Computed values

[r2SCAN+rVV10] orthorhombic LiAl2PN4 (No. 31): energy of formation = -1.37 eV/atom
[r2SCAN+rVV10] triclinic NaSc6RuI12 (No. 1): energy of formation = -1.27 eV/atom
[DFT (r2SCAN)] orthorhombic KPd2 (No. 63): energy of formation = -0.06 eV/atom
[DFT (r2SCAN)] orthorhombic TaNbSi (No. 69): energy of formation = -0.62 eV/atom
[r2SCAN+rVV10] YCd2AsSe2 (R3m): energy of formation = -1.08 eV/atom
[DFT (r2SCAN)] cubic Rb2LiScH6 (No. 225): energy of formation = -0.38 eV/atom
[DFT (r2SCAN)] monoclinic indium orthoborate (No. 15): energy of formation = -2.17 eV/atom
[r2SCAN+rVV10] tetragonal CsB3H (No. 139): energy of formation = -0.30 eV/atom
[DFT (r2SCAN)] D019 YAl3 (P63/mmc): energy of formation = -0.47 eV/atom; vs experiment: formation enthalpy -186 kJ/mol (give or take 0.019, at 298 K, by high-temperature Calvet calorimetry)
[DFT (r2SCAN)] monoclinic Y2Hf2N3 (No. 12): energy of formation = -1.67 eV/atom
[DFT (r2SCAN)] W18O53 (P-1): energy of formation = -2.29 eV/atom
[r2SCAN+rVV10] tetragonal Ba2PdH4 (No. 139): energy of formation = -0.62 eV/atom